NaAsF6, (001) film, about 8 Å thick (on the ordered crystal's own axes), with Br for the outermost F by PBEsol → electron affinity 4.48 eV
NaCl-type TlBr, neutral H interstitial (Hᵢ), supercell of 32 atoms by r2SCAN → total spin magnetic moment of the cell 1 μ_B, highest spin magnetic moment among all atomic sites 0.746 μ_B
Ca3BN3 in P4/mmm by optB88-vdW (remark: doubtful: it includes the strain energy of another functional's geometry) → ΔH_f -1.53 eV/atom
MnCoF₄ in #35, substitutional Cl impurity at the F site (Cl_F) (next to 2 Co and 1 Mn), sublattice concentration 1/16 by PBE+U → total spin magnetic moment of the cell 0.000 μ_B, highest spin magnetic moment among all atomic sites 4.256 μ_B
Nb₆AlGa in #200 by r2SCAN → a-axis lattice constant 5.172 Å
InGa₄AlN₆ (010) surface in #8, thickness t = 9.8 Å by r2SCAN+D3(BJ)-ATM → E_vac − E_VBM 6.23 eV
TiO₂ in #62 by PBEsol → volume 16.5 Å³ per atom; vs expt.: TiO2 (P42/mnm): volume 10.41 Å³/atom (diffraction)
Cd3SSeTe in Cm, (010) surface, 8.7 Å film by PBE+D3 → E_vac − E_VBM 5.62 eV